Relaxed structures from a DFT study of interstitial Ti in Sc2O3 (Ia-3)

They can include metastable forms and reference structures, such as a clean host or a free molecule. Learned potentials proposed many of the starting structures, and made any amorphous part.

A periodic cell (O48Sc32Ti, charge +2, net moment 2 μB), relaxed in HSE06:
81
Lattice="0 0 -9.8336 0 9.8336 0 9.8336 0 0" pbc="T T T"
Sc 0.031 4.899 -9.829
O 3.535 1.289 -8.911
O 6.288 3.615 -8.934
O 1.438 6.197 -8.895
O 8.367 8.535 -8.818
O 8.899 1.42 -8.551
O 5.948 6.384 -8.551
O 3.954 8.436 -8.558
O 6.209 0.964 -8.453
O 0.96 3.525 -8.539
O 3.642 3.987 -8.463
O 1.302 8.918 -8.478
O 8.553 5.93 -8.364
Sc 4.888 2.446 -7.747
Sc 0.203 7.38 -7.73
Sc 2.809 0.023 -7.392
Sc 7.732 0.184 -7.368
Sc 7.036 4.716 -7.396
Sc 2.127 4.877 -7.372
Ti 7.385 7.367 -7.382
Sc 0.048 2.454 -7.016
Sc 4.733 7.352 -7.034
O 6.216 8.803 -6.4
O 1.293 0.913 -6.301
O 8.56 3.936 -6.311
O 3.634 5.815 -6.285
O 3.976 1.375 -6.225
O 5.871 3.48 -6.213
O 0.982 6.296 -6.206
O 8.821 8.35 -6.213
O 1.4 3.611 -5.853
O 6.402 6.198 -5.945
O 3.497 8.536 -5.869
O 8.482 1.284 -5.83
Sc 4.905 0.001 -4.935
Sc 2.467 2.09 -4.915
Sc 7.395 2.791 -4.893
Sc 0.017 4.901 -4.916
Sc 4.937 4.886 -4.915
Sc 2.464 7.001 -4.885
Sc 0.019 9.815 -4.901
Sc 7.371 7.715 -4.731
O 6.304 1.276 -4.002
O 3.554 3.616 -3.992
O 8.455 6.191 -3.95
O 1.394 8.523 -3.974
O 3.634 0.923 -3.551
O 0.94 1.364 -3.631
O 8.914 3.517 -3.627
O 4.005 6.286 -3.639
O 5.834 8.464 -3.631
O 6.228 3.958 -3.54
O 1.307 5.838 -3.532
O 8.553 8.88 -3.495
Sc 4.918 2.449 -2.825
Sc 0.041 7.357 -2.806
Sc 2.108 0.001 -2.465
Sc 7.019 0.03 -2.461
Sc 2.827 4.899 -2.466
Sc 7.75 4.869 -2.469
Sc 0.017 2.451 -2.106
Sc 4.895 7.377 -2.124
O 8.541 0.942 -1.39
O 1.302 3.977 -1.379
O 6.216 5.853 -1.436
O 3.628 8.895 -1.398
O 5.855 1.383 -1.304
O 3.995 3.536 -1.3
O 8.936 6.27 -1.299
O 0.931 8.447 -1.291
O 3.542 6.21 -0.957
O 6.314 8.543 -0.98
O 1.381 1.284 -0.938
O 8.465 3.624 -0.928
Sc 7.399 7.019 -0.199
Sc 9.832 0.013 -0.016
Sc 7.375 2.108 -0.038
Sc 2.468 2.809 -0.015
Sc 4.917 4.919 -0.028
Sc 2.472 7.732 -0.046
Sc 4.919 9.831 -0.014

A periodic cell (O48Sc32Ti, charge +1, net moment 3 μB), relaxed in HSE06 with forces of up to 0.17 eV/Å left:
81
Lattice="0 0 -9.8336 0 9.8336 0 9.8336 0 0" pbc="T T T"
O 3.536 1.285 -8.909
O 6.294 3.6 -8.927
O 1.435 6.194 -8.902
O 8.445 8.527 -8.85
O 8.905 1.419 -8.554
O 3.965 8.435 -8.56
O 6.21 0.954 -8.451
O 0.955 3.525 -8.543
O 3.64 3.98 -8.453
O 5.918 6.306 -8.544
O 1.319 8.913 -8.474
O 8.546 5.9 -8.443
Sc 4.897 2.442 -7.749
Sc 0.17 7.373 -7.736
Sc 2.817 0.012 -7.39
Sc 7.741 0.149 -7.376
Sc 7.03 4.751 -7.387
Sc 2.121 4.885 -7.375
Ti 7.385 7.366 -7.382
Sc 0.039 2.457 -7.016
Sc 4.766 7.363 -7.028
O 1.298 0.92 -6.31
O 8.561 3.947 -6.313
O 3.616 5.822 -6.29
O 6.224 8.833 -6.32
O 3.981 1.374 -6.221
O 5.862 3.483 -6.211
O 0.972 6.298 -6.206
O 8.851 8.426 -6.22
O 1.399 3.613 -5.855
O 6.323 6.207 -5.914
O 3.499 8.538 -5.86
O 8.475 1.302 -5.836
Sc 2.469 2.089 -4.919
Sc 7.391 2.799 -4.902
Sc 0.006 4.912 -4.928
Sc 4.931 4.903 -4.923
Sc 2.459 7.003 -4.893
Sc 0.009 9.819 -4.92
Sc 4.92 9.824 -4.93
Sc 7.381 7.721 -4.762
O 6.311 1.28 -3.994
O 3.543 3.614 -3.989
O 8.455 6.189 -3.96
O 1.393 8.531 -3.977
O 0.945 1.372 -3.63
O 8.912 3.518 -3.629
O 3.997 6.294 -3.637
O 5.838 8.458 -3.613
O 3.633 0.927 -3.542
O 6.222 3.961 -3.541
O 1.303 5.839 -3.532
O 8.558 8.889 -3.496
Sc 4.918 2.451 -2.825
Sc 0.032 7.361 -2.812
Sc 7.02 0.02 -2.457
Sc 2.83 4.902 -2.465
Sc 7.747 4.878 -2.473
Sc 2.11 9.832 -2.465
Sc 0.016 2.449 -2.106
Sc 4.902 7.372 -2.118
O 8.546 0.938 -1.39
O 1.304 3.972 -1.389
O 6.212 5.845 -1.434
O 3.632 8.893 -1.395
O 5.857 1.382 -1.302
O 3.99 3.526 -1.3
O 8.931 6.273 -1.318
O 0.939 8.441 -1.294
O 3.541 6.205 -0.951
O 6.314 8.543 -0.97
O 1.391 1.287 -0.941
O 8.458 3.62 -0.937
Sc 7.389 7.011 -0.168
Sc 7.376 2.103 -0.029
Sc 2.469 2.811 -0.01
Sc 0.015 4.907 0
Sc 4.925 4.914 -0.013
Sc 2.475 7.731 -0.036
Sc 0.002 9.831 -0.006
Sc 4.931 9.823 -0.002

A periodic cell (O48Sc32Ti), relaxed in HSE06 with forces of up to 0.17 eV/Å left:
81
Lattice="0 0 -9.8336 0 9.8336 0 9.8336 0 0" pbc="T T T"
Sc 9.807 0.004 -9.819
Sc 0.006 4.929 -9.808
O 3.521 1.299 -8.905
O 6.272 3.609 -8.934
O 1.445 6.199 -8.897
O 8.406 8.551 -8.843
O 5.904 6.34 -8.554
O 3.959 8.453 -8.558
O 6.194 0.957 -8.452
O 8.897 1.445 -8.549
O 0.949 3.535 -8.528
O 1.308 8.935 -8.479
O 3.63 3.99 -8.446
O 8.554 5.906 -8.41
Sc 4.891 2.453 -7.745
Sc 0.126 7.394 -7.728
Sc 2.805 0.015 -7.386
Sc 7.729 0.124 -7.355
Sc 7.022 4.794 -7.394
Sc 2.114 4.898 -7.364
Ti 7.374 7.371 -7.374
Sc 0.025 2.459 -7.005
Sc 4.792 7.357 -7.023
O 1.288 0.924 -6.302
O 8.556 3.958 -6.296
O 3.609 5.815 -6.27
O 6.198 8.843 -6.341
O 3.967 1.379 -6.221
O 5.853 3.472 -6.202
O 0.958 6.295 -6.192
O 8.843 8.406 -6.195
O 6.34 6.196 -5.905
O 3.47 8.548 -5.851
O 8.477 1.308 -5.814
O 1.393 3.615 -5.845
Sc 2.457 2.09 -4.912
Sc 7.385 2.804 -4.899
Sc 0.004 4.911 -4.911
Sc 4.941 4.911 -4.928
Sc 2.454 7.006 -4.889
Sc 4.911 9.817 -4.942
Sc 9.818 9.808 -4.914
Sc 7.355 7.727 -4.79
O 6.3 1.288 -3.99
O 3.535 3.617 -3.983
O 8.455 6.192 -3.957
O 1.38 8.531 -3.966
O 0.935 1.377 -3.619
O 8.906 3.521 -3.615
O 3.991 6.3 -3.629
O 5.814 8.478 -3.606
O 3.619 0.934 -3.538
O 6.221 3.965 -3.535
O 1.301 5.843 -3.52
O 8.551 8.897 -3.471
Sc 4.909 2.458 -2.827
Sc 0.018 7.364 -2.802
Sc 2.092 0.005 -2.456
Sc 7.007 0.024 -2.455
Sc 2.828 4.909 -2.459
Sc 7.742 4.89 -2.461
Sc 0.005 2.458 -2.09
Sc 4.898 7.383 -2.111
O 8.529 0.949 -1.381
O 1.297 3.979 -1.379
O 6.2 5.85 -1.445
O 3.616 8.905 -1.393
O 5.843 1.394 -1.302
O 3.981 3.535 -1.296
O 8.935 6.269 -1.308
O 0.925 8.45 -1.286
O 6.294 8.557 -0.959
O 1.379 1.297 -0.933
O 8.448 3.627 -0.925
O 3.533 6.219 -0.948
Sc 7.393 7.021 -0.126
Sc 4.913 0.005 -0.003
Sc 7.362 2.11 -0.016
Sc 2.46 2.826 -0.003
Sc 4.929 4.94 -0.005
Sc 2.461 7.743 -0.025

A periodic cell (O48Sc32Ti, charge -1, net moment 1 μB), relaxed in HSE06:
81
Lattice="0 0 -9.8336 0 9.8336 0 9.8336 0 0" pbc="T T T"
Sc 4.935 4.939 -9.827
Sc 9.827 4.935 -9.81
Sc 4.925 9.823 -9.824
Sc 9.811 9.826 -9.815
O 3.526 1.3 -8.901
O 6.277 3.599 -8.937
O 1.439 6.193 -8.899
O 8.46 8.545 -8.86
O 8.899 1.438 -8.556
O 3.945 8.459 -8.559
O 6.189 0.969 -8.46
O 0.95 3.528 -8.533
O 8.545 5.888 -8.458
O 5.889 6.289 -8.545
O 1.315 8.936 -8.471
O 3.627 3.979 -8.449
Sc 4.901 2.458 -7.74
Sc 0.099 7.377 -7.719
Sc 2.801 0.017 -7.382
Sc 7.718 0.098 -7.372
Sc 7.03 4.816 -7.378
Sc 2.115 4.897 -7.367
Ti 7.375 7.375 -7.375
Sc 0.015 2.457 -7.009
Sc 4.817 7.371 -7.03
O 1.288 0.935 -6.3
O 8.56 3.945 -6.289
O 3.6 5.812 -6.278
O 6.205 8.86 -6.29
O 3.966 1.387 -6.217
O 5.851 3.476 -6.193
O 0.97 6.289 -6.19
O 8.861 8.46 -6.204
O 6.29 6.204 -5.89
O 3.477 8.555 -5.85
O 8.473 1.315 -5.812
O 1.39 3.614 -5.848
Sc 2.459 2.094 -4.907
Sc 7.382 2.8 -4.898
Sc 4.939 4.922 -4.935
Sc 9.824 4.924 -4.925
Sc 2.459 7.008 -4.901
Sc 4.922 9.813 -4.939
Sc 9.815 9.81 -4.921
Sc 7.372 7.718 -4.818
O 6.301 1.288 -3.98
O 3.531 3.619 -3.977
O 1.389 8.532 -3.966
O 8.46 6.189 -3.945
O 0.939 1.385 -3.619
O 8.901 3.524 -3.615
O 3.982 6.299 -3.627
O 5.813 8.471 -3.6
O 3.62 0.938 -3.53
O 6.217 3.966 -3.528
O 1.301 5.849 -3.525
O 8.556 8.898 -3.476
Sc 4.909 2.457 -2.822
Sc 0.017 7.367 -2.801
Sc 2.094 0.007 -2.459
Sc 7.008 0.014 -2.459
Sc 2.821 4.907 -2.457
Sc 7.741 4.901 -2.456
Sc 0.008 2.457 -2.094
Sc 4.899 7.382 -2.114
O 8.533 0.949 -1.388
O 1.295 3.977 -1.385
O 6.193 5.85 -1.439
O 3.614 8.9 -1.391
O 5.848 1.39 -1.3
O 3.977 3.53 -1.296
O 8.937 6.277 -1.315
O 0.935 8.449 -1.288
O 6.29 8.559 -0.97
O 1.385 1.296 -0.938
O 8.448 3.627 -0.935
O 3.527 6.215 -0.95
Sc 7.377 7.03 -0.097
Sc 7.368 2.114 -0.017
Sc 2.457 2.82 -0.008
Sc 2.457 7.74 -0.015

A periodic cell (O48Sc32Ti, charge -2), relaxed in HSE06 with forces of up to 0.15 eV/Å left:
81
Lattice="0 0 -9.8336 0 9.8336 0 9.8336 0 0" pbc="T T T"
Sc 4.937 4.933 -9.82
Sc 9.819 4.936 -9.813
Sc 4.961 9.786 -9.788
Sc 9.817 9.819 -9.813
O 3.533 1.297 -8.894
O 6.284 3.599 -8.941
O 1.432 6.187 -8.902
O 8.494 8.534 -8.879
O 8.9 1.43 -8.563
O 3.917 8.454 -8.556
O 6.192 0.997 -8.455
O 0.954 3.518 -8.539
O 3.627 3.975 -8.452
O 8.532 5.871 -8.493
O 5.872 6.257 -8.535
O 1.315 8.941 -8.462
Sc 4.909 2.466 -7.739
Sc 0.066 7.349 -7.708
Sc 2.796 0.017 -7.382
Sc 7.71 0.067 -7.396
Sc 2.119 4.897 -7.367
Ti 7.373 7.378 -7.377
Sc 7.042 4.848 -7.349
Sc 0.009 2.449 -7.01
Sc 4.847 7.394 -7.037
O 1.289 0.939 -6.297
O 8.557 3.912 -6.296
O 3.601 5.806 -6.286
O 6.214 8.878 -6.258
O 3.964 1.396 -6.211
O 5.849 3.483 -6.185
O 1.004 6.296 -6.193
O 8.877 8.495 -6.215
O 1.383 3.618 -5.855
O 6.253 6.216 -5.872
O 8.467 1.314 -5.808
O 3.484 8.562 -5.848
Sc 9.78 4.968 -4.97
Sc 2.457 2.103 -4.907
Sc 7.382 2.795 -4.898
Sc 4.935 4.93 -4.937
Sc 2.466 7.009 -4.908
Sc 7.401 7.707 -4.851
Sc 4.929 9.812 -4.933
Sc 9.814 9.813 -4.928
O 6.3 1.287 -3.977
O 3.526 3.619 -3.972
O 1.401 8.538 -3.962
O 8.455 6.191 -3.913
O 0.944 1.392 -3.62
O 8.895 3.532 -3.619
O 3.977 6.296 -3.626
O 5.809 8.463 -3.601
O 3.621 0.943 -3.524
O 6.211 3.962 -3.519
O 1.297 5.856 -3.531
O 8.563 8.901 -3.483
Sc 4.91 2.454 -2.812
Sc 0.017 7.366 -2.796
Sc 2.102 0.006 -2.457
Sc 7.01 0.006 -2.467
Sc 2.811 4.91 -2.46
Sc 7.739 4.907 -2.449
Sc 0.006 2.459 -2.104
Sc 4.899 7.382 -2.12
O 8.538 0.951 -1.396
O 1.294 3.972 -1.391
O 6.186 5.848 -1.433
O 3.617 8.892 -1.386
O 5.855 1.383 -1.296
O 3.972 3.524 -1.296
O 8.941 6.285 -1.315
O 0.94 8.451 -1.289
O 3.517 6.21 -0.952
O 6.293 8.557 -0.997
O 1.391 1.296 -0.943
O 8.451 3.627 -0.938
Sc 7.352 7.038 -0.067
Sc 7.369 2.119 -0.018
Sc 2.459 2.812 -0.008
Sc 2.451 7.739 -0.007

A periodic cell (O48Sc32Ti, charge +1, net moment 1 μB), relaxed in HSE06:
81
Lattice="0 0 -9.8336 0 9.8336 0 9.8336 0 0" pbc="T T T"
Sc 0.022 4.905 -9.828
O 3.536 1.292 -8.908
O 6.289 3.609 -8.937
O 1.446 6.193 -8.902
O 8.416 8.528 -8.849
O 8.907 1.419 -8.556
O 5.927 6.352 -8.553
O 3.962 8.444 -8.554
O 6.206 0.953 -8.46
O 0.959 3.525 -8.541
O 3.642 3.981 -8.459
O 1.312 8.917 -8.478
O 8.564 5.914 -8.414
Sc 4.907 2.449 -7.745
Sc 0.177 7.375 -7.744
Sc 2.811 0.021 -7.389
Sc 7.732 0.122 -7.37
Sc 7.036 4.777 -7.395
Sc 2.125 4.879 -7.375
Ti 7.385 7.367 -7.382
Sc 0.029 2.452 -7.019
Sc 4.759 7.357 -7.02
O 1.294 0.919 -6.305
O 8.563 3.947 -6.304
O 3.624 5.815 -6.286
O 6.205 8.82 -6.349
O 3.977 1.374 -6.223
O 5.862 3.48 -6.207
O 0.974 6.289 -6.209
O 8.844 8.382 -6.211
O 1.4 3.608 -5.856
O 6.354 6.205 -5.915
O 3.49 8.54 -5.863
O 8.481 1.29 -5.828
Sc 2.467 2.089 -4.916
Sc 7.39 2.792 -4.907
Sc 0.014 4.899 -4.92
Sc 4.942 4.896 -4.926
Sc 2.461 7 -4.893
Sc 0.006 9.814 -4.914
Sc 4.913 9.828 -4.935
Sc 7.36 7.718 -4.753
O 6.305 1.278 -3.995
O 3.549 3.615 -3.989
O 8.456 6.191 -3.962
O 1.391 8.523 -3.977
O 0.941 1.366 -3.63
O 8.912 3.515 -3.627
O 3.997 6.291 -3.635
O 5.831 8.467 -3.613
O 3.631 0.926 -3.546
O 6.227 3.961 -3.541
O 1.307 5.84 -3.533
O 8.552 8.883 -3.494
Sc 4.919 2.45 -2.827
Sc 0.036 7.36 -2.812
Sc 7.018 0.026 -2.457
Sc 2.829 4.901 -2.465
Sc 7.752 4.874 -2.473
Sc 2.105 9.832 -2.466
Sc 0.017 2.449 -2.103
Sc 4.9 7.374 -2.118
O 8.543 0.939 -1.389
O 1.304 3.974 -1.384
O 6.217 5.85 -1.437
O 3.628 8.894 -1.397
O 5.857 1.385 -1.303
O 3.994 3.535 -1.3
O 8.939 6.266 -1.317
O 0.939 8.442 -1.295
O 3.545 6.209 -0.954
O 6.314 8.543 -0.968
O 1.387 1.284 -0.942
O 8.464 3.621 -0.935
Sc 7.41 7.015 -0.177
Sc 4.921 0 -0.01
Sc 9.827 0.004 -0.005
Sc 7.38 2.107 -0.023
Sc 2.469 2.811 -0.015
Sc 4.93 4.92 -0.015
Sc 2.475 7.733 -0.038

A periodic cell (O48Sc32Ti, charge +4), relaxed in DD-RSH-CAM:
81
Lattice="0 0 -9.8336 0 9.8336 0 9.8336 0 0" pbc="T T T"
O 6.294 3.619 -8.897
O 1.369 6.207 -8.873
O 8.394 8.46 -8.88
O 3.211 1.324 -8.81
Ti 1.184 1.184 -8.656
O 9.122 1.244 -8.585
O 1.255 9.122 -8.595
O 6.208 0.966 -8.471
O 1.03 3.209 -8.515
O 3.638 4.01 -8.504
O 8.551 5.802 -8.453
O 5.865 6.296 -8.542
O 3.964 8.451 -8.524
Sc 4.924 2.495 -7.7
Sc 9.781 7.294 -7.703
Sc 6.995 4.92 -7.374
Sc 7.712 9.796 -7.354
Sc 2.14 4.923 -7.344
Sc 3.009 9.702 -7.213
Sc 4.957 7.327 -7.012
Sc 9.703 2.626 -6.831
O 1.325 1.029 -6.629
O 3.616 5.832 -6.313
O 6.229 8.884 -6.309
O 4.011 1.335 -6.202
O 5.833 3.526 -6.224
O 8.477 4.051 -6.232
O 0.943 6.293 -6.22
O 8.901 8.456 -6.22
O 8.452 1.315 -5.876
O 6.296 6.205 -5.865
O 1.335 3.637 -5.829
O 3.607 8.476 -5.788
Sc 2.496 2.139 -4.916
Sc 7.328 2.827 -4.883
Sc 4.922 4.922 -4.918
Sc 9.821 4.955 -4.875
Sc 2.466 6.994 -4.92
Sc 7.366 7.704 -4.92
Sc 4.965 9.82 -4.885
Sc 9.78 9.804 -4.891
O 6.297 1.297 -3.974
O 3.527 3.616 -4.007
O 8.439 6.212 -3.964
O 1.387 8.55 -4.037
O 0.966 1.368 -3.632
O 8.885 3.53 -3.611
O 3.975 6.295 -3.634
O 5.875 8.439 -3.627
O 3.62 0.942 -3.546
O 6.206 3.975 -3.544
O 1.298 5.865 -3.543
O 8.549 8.902 -3.533
Sc 0 7.33 -2.872
Sc 4.92 2.466 -2.845
Sc 6.968 0 -2.509
Sc 7.705 4.919 -2.474
Sc 2.828 4.956 -2.512
Sc 2.136 9.781 -2.546
Sc 9.797 2.485 -2.128
Sc 4.92 7.365 -2.135
O 8.461 0.959 -1.446
O 4.052 3.607 -1.363
O 1.316 3.963 -1.388
O 6.213 5.875 -1.401
O 0.959 8.393 -1.379
O 3.619 8.9 -1.383
O 5.803 1.386 -1.289
O 8.903 6.306 -1.29
O 3.531 6.229 -0.955
O 8.457 3.619 -0.939
O 6.307 8.549 -0.937
O 1.245 1.254 -0.717
Sc 9.488 9.487 -0.352
Sc 7.294 2.136 -0.059
Sc 2.627 3.008 -0.137
Sc 9.804 4.948 -0.06
Sc 4.955 4.964 -0.019
Sc 7.331 6.967 -0.006
Sc 2.485 7.711 -0.043
Sc 4.948 9.779 -0.035

A periodic cell (O48Sc32Ti, charge +3, net moment 1 μB), relaxed in DD-RSH-CAM with forces of up to 0.10 eV/Å left:
81
Lattice="0 0 -9.8336 0 9.8336 0 9.8336 0 0" pbc="T T T"
O 3.287 1.3 -8.85
O 6.297 3.617 -8.898
O 1.378 6.192 -8.881
O 8.399 8.479 -8.891
Ti 1.178 1.177 -8.662
O 9.027 1.306 -8.565
O 6.192 0.958 -8.462
O 0.99 3.285 -8.539
O 3.633 3.998 -8.511
O 8.55 5.816 -8.451
O 5.87 6.292 -8.544
O 3.982 8.436 -8.521
O 1.274 9.026 -8.533
Sc 4.909 2.479 -7.713
Sc 9.809 7.327 -7.717
Sc 2.127 4.909 -7.36
Sc 6.998 4.917 -7.378
Sc 7.714 9.813 -7.364
Sc 2.99 9.689 -7.229
Sc 4.958 7.324 -7.013
Sc 9.689 2.611 -6.849
O 1.301 0.989 -6.553
O 3.615 5.83 -6.318
O 6.226 8.885 -6.307
O 3.998 1.328 -6.207
O 5.83 3.521 -6.225
O 8.477 4.043 -6.233
O 0.941 6.296 -6.222
O 8.897 8.457 -6.224
O 8.437 1.317 -5.858
O 6.298 6.202 -5.863
O 1.329 3.632 -5.841
O 3.606 8.477 -5.796
Sc 2.479 2.126 -4.931
Sc 7.325 2.826 -4.882
Sc 4.914 4.914 -4.926
Sc 9.822 4.953 -4.882
Sc 2.462 6.997 -4.922
Sc 7.372 7.713 -4.92
Sc 4.958 9.821 -4.886
Sc 9.807 9.811 -4.918
O 6.292 1.295 -3.969
O 3.522 3.614 -4.01
O 8.443 6.214 -3.967
O 1.389 8.549 -4.023
O 0.958 1.378 -3.647
O 8.886 3.532 -3.614
O 3.977 6.297 -3.637
O 5.873 8.443 -3.625
O 3.618 0.941 -3.543
O 6.202 3.976 -3.542
O 1.296 5.87 -3.548
O 8.55 8.903 -3.541
Sc 9.831 7.343 -2.861
Sc 4.917 2.461 -2.842
Sc 7.713 4.919 -2.468
Sc 2.827 4.957 -2.514
Sc 2.124 9.809 -2.512
Sc 6.979 9.83 -2.495
Sc 9.814 2.476 -2.125
Sc 4.92 7.371 -2.127
O 8.48 0.949 -1.441
O 4.044 3.605 -1.362
O 1.318 3.981 -1.402
O 6.215 5.872 -1.397
O 0.949 8.398 -1.36
O 3.615 8.896 -1.383
O 5.816 1.388 -1.289
O 8.903 6.298 -1.29
O 3.533 6.225 -0.954
O 8.457 3.615 -0.943
O 6.299 8.549 -0.936
O 1.307 1.274 -0.814
Sc 9.547 9.546 -0.293
Sc 2.611 2.99 -0.151
Sc 7.328 2.123 -0.031
Sc 9.812 4.921 -0.033
Sc 4.954 4.958 -0.018
Sc 7.345 6.978 -0.009
Sc 2.477 7.714 -0.026
Sc 4.921 9.805 -0.028

A periodic cell (O48Sc32Ti, charge +2, net moment 2 μB), relaxed in DD-RSH-CAM:
81
Lattice="0 0 -9.8336 0 9.8336 0 9.8336 0 0" pbc="T T T"
O 3.541 1.29 -8.906
O 6.287 3.613 -8.926
O 1.429 6.2 -8.895
O 8.375 8.531 -8.821
O 3.952 8.441 -8.551
O 6.215 0.965 -8.457
O 8.898 1.411 -8.548
O 0.961 3.531 -8.538
O 3.64 3.979 -8.466
O 5.945 6.376 -8.546
O 1.304 8.91 -8.479
O 8.549 5.927 -8.372
Sc 4.891 2.443 -7.744
Sc 0.199 7.377 -7.733
Sc 2.807 0.022 -7.389
Sc 7.735 0.181 -7.371
Sc 7.033 4.719 -7.393
Sc 2.129 4.878 -7.374
Ti 7.385 7.367 -7.382
Sc 0.044 2.458 -7.019
Sc 4.737 7.356 -7.031
O 6.22 8.806 -6.391
O 1.296 0.921 -6.298
O 8.554 3.935 -6.306
O 3.631 5.823 -6.284
O 3.974 1.369 -6.226
O 5.872 3.489 -6.215
O 0.983 6.292 -6.212
O 8.825 8.358 -6.218
O 1.395 3.61 -5.858
O 6.394 6.202 -5.942
O 3.506 8.533 -5.869
O 8.482 1.286 -5.839
Sc 4.907 0.002 -4.93
Sc 2.468 2.094 -4.915
Sc 7.392 2.789 -4.893
Sc 0.016 4.902 -4.917
Sc 4.933 4.888 -4.914
Sc 2.461 7.003 -4.888
Sc 0.02 9.819 -4.903
Sc 7.375 7.718 -4.735
O 6.301 1.278 -3.995
O 3.559 3.614 -3.988
O 1.387 8.522 -3.972
O 8.46 6.197 -3.949
O 3.632 0.927 -3.556
O 0.944 1.36 -3.629
O 8.909 3.522 -3.626
O 3.997 6.282 -3.637
O 5.842 8.464 -3.629
O 6.229 3.957 -3.546
O 1.308 5.843 -3.538
O 8.55 8.879 -3.504
Sc 4.918 2.45 -2.821
Sc 0.04 7.359 -2.804
Sc 2.111 0.001 -2.466
Sc 7.022 0.028 -2.457
Sc 2.823 4.899 -2.465
Sc 7.748 4.872 -2.473
Sc 0.017 2.45 -2.109
Sc 4.896 7.375 -2.126
O 8.54 0.943 -1.384
O 1.303 3.973 -1.374
O 6.219 5.854 -1.427
O 3.627 8.89 -1.393
O 5.86 1.377 -1.304
O 3.991 3.541 -1.301
O 8.928 6.269 -1.302
O 0.939 8.451 -1.293
O 3.549 6.21 -0.959
O 6.31 8.536 -0.981
O 1.377 1.286 -0.942
O 8.468 3.622 -0.935
Sc 7.395 7.016 -0.196
Sc 0.003 0.011 -0.017
Sc 7.378 2.11 -0.036
Sc 2.467 2.806 -0.015
Sc 0.029 4.898 0
Sc 4.916 4.915 -0.026
Sc 2.475 7.729 -0.043
Sc 4.92 9.83 -0.013

A periodic cell (O48Sc32Ti, charge +1, net moment 3 μB), relaxed in DD-RSH-CAM:
81
Lattice="0 0 -9.8336 0 9.8336 0 9.8336 0 0" pbc="T T T"
O 3.544 1.287 -8.903
O 6.292 3.594 -8.921
O 1.425 6.199 -8.899
O 8.458 8.524 -8.853
O 3.962 8.441 -8.55
O 6.216 0.955 -8.458
O 8.902 1.407 -8.55
O 0.957 3.531 -8.543
O 3.636 3.969 -8.462
O 8.542 5.895 -8.454
O 5.913 6.294 -8.54
O 1.323 8.905 -8.475
Sc 4.902 2.44 -7.742
Sc 0.16 7.372 -7.739
Sc 2.811 0.016 -7.385
Sc 7.741 0.142 -7.376
Sc 7.027 4.758 -7.388
Sc 2.124 4.884 -7.379
Ti 7.385 7.367 -7.382
Sc 0.034 2.461 -7.022
Sc 4.775 7.36 -7.024
O 1.299 0.931 -6.302
O 8.553 3.945 -6.306
O 3.613 5.828 -6.289
O 6.227 8.839 -6.31
O 3.979 1.369 -6.221
O 5.867 3.493 -6.213
O 0.973 6.292 -6.213
O 8.857 8.44 -6.224
O 1.392 3.613 -5.861
O 6.312 6.209 -5.91
O 3.51 8.535 -5.866
O 8.478 1.305 -5.844
Sc 2.47 2.096 -4.916
Sc 7.388 2.794 -4.9
Sc 0.005 4.913 -4.927
Sc 4.929 4.905 -4.924
Sc 2.458 7.006 -4.898
Sc 0.01 9.822 -4.919
Sc 4.923 9.825 -4.927
Sc 7.379 7.724 -4.774
O 6.305 1.281 -3.984
O 3.551 3.614 -3.984
O 8.46 6.199 -3.96
O 1.387 8.527 -3.977
O 0.949 1.368 -3.629
O 8.905 3.525 -3.628
O 3.988 6.287 -3.633
O 5.847 8.46 -3.61
O 3.632 0.931 -3.548
O 6.223 3.962 -3.546
O 1.305 5.847 -3.541
O 8.553 8.883 -3.507
Sc 4.919 2.451 -2.82
Sc 0.033 7.364 -2.809
Sc 2.113 -0.001 -2.467
Sc 7.024 0.017 -2.455
Sc 2.821 4.9 -2.463
Sc 7.746 4.883 -2.476
Sc 0.017 2.449 -2.11
Sc 4.902 7.37 -2.121
O 8.546 0.938 -1.384
O 1.303 3.969 -1.382
O 6.217 5.85 -1.423
O 3.63 8.887 -1.39
O 5.864 1.375 -1.301
O 3.987 3.533 -1.301
O 8.922 6.274 -1.32
O 0.948 8.446 -1.297
O 3.549 6.205 -0.954
O 6.31 8.535 -0.971
O 1.385 1.285 -0.946
O 8.464 3.618 -0.946
Sc 7.391 7.009 -0.157
Sc 7.382 2.105 -0.03
Sc 2.466 2.804 -0.015
Sc 0.013 4.908 -0.003
Sc 4.926 4.912 -0.01
Sc 2.478 7.727 -0.033
Sc 0.006 9.829 -0.007
Sc 4.93 9.819 -0.003
